Computed values

optB88-vdW gives lithium orthothiogermanate (Li4GeS4) (Pnma, #62) a lattice parameter a of 14.037 Å, a unit cell dimension b of 7.729 Å and a unit-cell edge length c of 6.180 Å. When it is measured, a = 14.034, b = 7.755, c = 6.15 Å (diffraction, on the paper's own axes). r2SCAN-L predicts that rock-salt KBr (Fm-3m) has a lattice parameter a of 6.564 Å. As measured, it has a = 6.586 Å. r2SCAN+rVV10 gives SrGa2S4 (Fddd) a lattice parameter a of 12.203 Å, a unit cell dimension b of 20.492 Å and a unit-cell edge length c of 20.821 Å. In the lab, SrGa2S4 (Fddd) shows a = 12.222, b = 20.501, c = 20.843 Å (orthorhombic layered, single crystal, 293 K, Fddd setting, single-crystal XRD, on the paper's own axes). AM05 predicts that orthorhombic terbium manganite has a lattice parameter a of 5.829 Å, a unit cell dimension b of 7.303 Å and a unit-cell edge length c of 5.214 Å. When it is measured, a = 5.856, b = 7.401, c = 5.302 Å (diffraction, on the paper's own axes). HSE06+D3 gives CoGa3 (P4_2/mnm, #136) a lattice parameter a of 6.115 Å and a unit-cell edge length c of 6.242 Å. In experiments on it, a = 6.23, c = 6.431 Å. LAK predicts that cubic caesium tin chloride (Pm-3m, #221) has a lattice parameter a of 5.618 Å. When it is measured, a = 5.504 Å (diffraction). B3LYP predicts that Bi12SiO20 (I23) has a lattice parameter a of 10.346 Å. In experiments on it, a = 10.104 Å (sillenite, single crystal). r2SCAN-L predicts that KAg2SbS3 (P-1) has a lattice parameter a of 6.799 Å, a unit cell dimension b of 9.480 Å, a unit-cell edge length c of 10.955 Å, an angle between the b and c axes of 91.05 deg, a unit-cell angle β of 93.17 deg and a unit-cell parameter γ of 90.31 deg.